Calculated properties

Compound, Symmetry, Case, Method, Remark, Result, observed
PbSiCSn, P3m1, -, rev-vdW-DF2, -, ρ_calc 7.369 g cm⁻³; average distance from each atom to its closest neighbor 2.377 Å; lattice parameter a 3.316 Å; c 17.33 Å; d_avg (Pb site to first-shell neighbours) 3.069 Å, -
hcp Ag, P63/mmc, -, GFN1-xTB (tight binding), -, V/N 19 A^3/atom, volume = 17.81 Å³/atom (diffraction)
SrPbRu2O6, Amm2, -, DFT (PBEsol), -, lattice parameter a 7.398 Å; b lattice parameter 3.217 Å; c 10.08 Å; ρ_calc 8.207 g cm⁻³; average distance from each atom to its closest neighbor 2.088 Å; minimum distance from Ru to its nearest neighbors 1.931 Å, -
Co2PtNiP2, P-62m, -, DFT (r2SCAN), doubtful: it includes the strain energy of another functional's geometry, E_form -0.3 eV/atom, -
BaSrRu2O6, Imm2, +1% biaxial strain in the (001) plane, DFT-LDA, doubtful, magnetization M 0.3 μ_B/atom, -
Sr2HfZrO6, Amm2, -, DFT (PBE), -, ρ_calc 6.237 g cm⁻³; average distance from each atom to its closest neighbor 2.184 Å; lattice parameter a 8.308 Å; b lattice parameter 5.872 Å; c 5.904 Å; average distance from the Zr site to its 4 nearest neighbors 2.070 Å, -
dialuminum trisulfide, R-3c, +3% biaxial strain in the (0001) plane, DFT (PBE), -, wavenumber of the lowest-lying optical phonon at the Brillouin zone centre (negative if imaginary) 160.8 cm-1; average high-frequency dielectric constant 7.339, -
β-brass (CuZn), Pm-3m, -, DFT (r2SCAN), -, V/N 12 A^3/atom, volume = 12.77 Å³/atom (diffraction)